Ga4SnO8 (space group C2/m), (100) biaxial strain, ε = +1.5% by DFT-PBE => atomic volume 12 Å^3/atom
Zr4C3N (space group Pm-3m) by SevenNet-0 (machine-learned potential) => atomic volume 13 Å^3/atom
Na2Si2O5 (space group P4/mmm), +0.5% biaxial strain in the (100) plane by DFT (LDA) => computed smallest valence-to-conduction band gap at the same k-point 2.531 eV
SnGeSe2 (space group Pmc21) by DFT-HSE06 => computed band-gap energy 1.2 eV
silver chromium diselenide (AgCrSe2) (space group R3m), (11-20)-plane biaxial strain: +3%, cell clamped out of plane by DFT-PBE => net magnetic moment μ 0.8 μB per atom [lab value: unstrained AgCrSe2 (hexagonal delafossite-type, polar R3m): saturation moment per atom 0.7 μB (single crystal, in a saturating field, pulsed-field magnetization)]
B4PAsSb2 (space group P3m1) by PET-MAD-S 1.6 (machine-learned potential) => lowest zone-centre optic mode frequency (negative when imaginary) 84.77 1/cm
Mg3ZnO4 (space group P4/mmm) by DFT (LDA) => atomic volume 9 Å^3/atom
Sn5OSe4 (space group I4/mmm) by DFT-PBEsol => lattice parameter a 4.126 angstrom, lattice constant c 28.70 angstrom, ρ_calc 6.289 g/cm³, average distance from each atom to its closest neighbor 2.712 angstrom
Pt2PdIrSi4 (space group Pm), in the Pt2PdNiSi4 lattice by revTPSS => density of states N(E) averaged over approximately E_F ± 0.2 eV 0.222 states/eV per atom
Pd3HgC (space group Pm-3m) by DFT-r2SCAN => density of states N(E) averaged over approximately E_F ± 0.2 eV 0.677 states/eV per atom
GaScAlInN4 (space group Cm) by RPBE => hole effective mass m_h* harmonically averaged over directions 0.617 m_e
FeNi (space group Pm-3m) by DFT-r2SCAN => net magnetic moment μ 1.9 μB per atom [lab value: Fe0.5Ni0.5 (alloy, Fm-3m): saturation moment per atom 1.56 μB (single crystal, 300 K, disordered, volume magnetization)]
ZnPtO3 (space group Cmcm) by mBJ (remark: doubtful) => hole effective mass m_h* harmonically averaged over directions 1.787 m_e
NaGeNO (space group Pca21), +4.5% shear strain between [001] and [010] by DFT-PBEsol (remark: doubtful) => hole effective mass m_h* harmonically averaged over directions 2.853 m_e
RuCo5Ni (space group Cm), under uniaxial strain of +1.2% in the [010] direction by DFT-PBE => distance from Ni to its farthest first-shell neighbor 2.559 angstrom, average lateral strain -0.369 %
AlScN2 (space group P4/mmm) by RPBE => atomic volume 10 Å^3/atom